Simulation summary

r²SCAN predicts that tetragonal Pd$_6$Cu$_2$Au (P4$_2$/mnm) has a formation energy from the elements of -0.1 eV/atom.
HSE06 predicts that alphaII-VO(PO$_4$) has a calculated minimum direct energy gap of 3.37 eV.
r²SCAN predicts that trigonal Na$_3$Y$_2$TiSe$_6$ (P$\bar{3}$m1) (remark: the magnetic order is undecided) has a site magnetic moment (max.) of 0.88 μB and a magnetic polarization J of 0.00 T.
r2SCAN, with a core hole predicts that ZnSc2S4 (Fd-3m) (element: Zn) has a mean Zn 2p3/2 core-level binding energy from core-hole calculations of 1021.07 eV and a site-to-site spread in Zn 2p3/2 binding energy (max − min) of 0.00 eV.
r²SCAN predicts that monoclinic Cr$_2$TiN$_2$ (C2/m) (spin polarisation off) has a density ρ of 6.24 g/cm^3, a cohesion energy of 5.07 eV/atom and a total DOS at the Fermi energy of 0.742 per eV per atom.
r2SCAN+rVV10 gives hexagonal CrRuTe$_3$ (P$\bar{6}$m2) a formation energy from the elements of -0.2 eV/atom.
r2SCAN+U gives rhombohedral Sc$_2$O$_3$ (R$\bar{3}$) (spin polarisation off) an average volume per atom of 12 Å³ per atom. In experiments on Sc2O3 (Ia-3), the volume is 11.80 Å³/atom (diffraction).
r2SCAN+rVV10 predicts that trigonal AlSbSiO$_6$ (P321) has a formation energy from the elements of -2.6 eV/atom.
HSE06 gives orthorhombic Cs$_5$CuGe$_2$S$_8$ (Immm) a calculated minimum direct energy gap of 1.39 eV and a calculated E$_{gap}$ with SO coupling of 1.38 eV.
r²SCAN predicts that a (201) slab of orthorhombic MnIrSi (Pnma) has an E$_{vac}$ − E$_F$ of 4.5 eV.
r2SCANh gives cubic LiMgAl$_7$P$_8$ (F$\bar{4}$3m) a formation energy from the elements of -0.8 eV/atom.
the RPA on the bulk modulus (on r2SCAN's orbitals) gives trigonal ZrOs$_8$B (P$\bar{3}$1m) a bulk modulus in the random-phase approximation of 343 GPa.
r2SCAN+rVV10 gives MgCN2 (Pnma) a formation energy from the elements of -0.8 eV/atom. As measured, MgCN2 (R-3m) has a formation enthalpy of -61 kcal/mol (298 K).
r2SCAN+rVV10 gives CuAsF5 (P-1) a formation energy from the elements of -2.1 eV/atom.
r²SCAN predicts that monoclinic Sr$_3$(O$_3$)(O$_2$)$_2$ (C2) has an average volume per atom of 14 Å³ per atom.
r2SCANh predicts that orthorhombic Li$_3$Tc$_4$ON$_7$ (Cmc2$_1$) (spin polarisation off) has a formation energy from the elements of -0.6 eV/atom.